formula; functional; volume [Å³/atom]; experimental value
rock-salt GdAs; r2SCAN+D4; 25.3; volume = 25.08 Å³/atom (diffraction)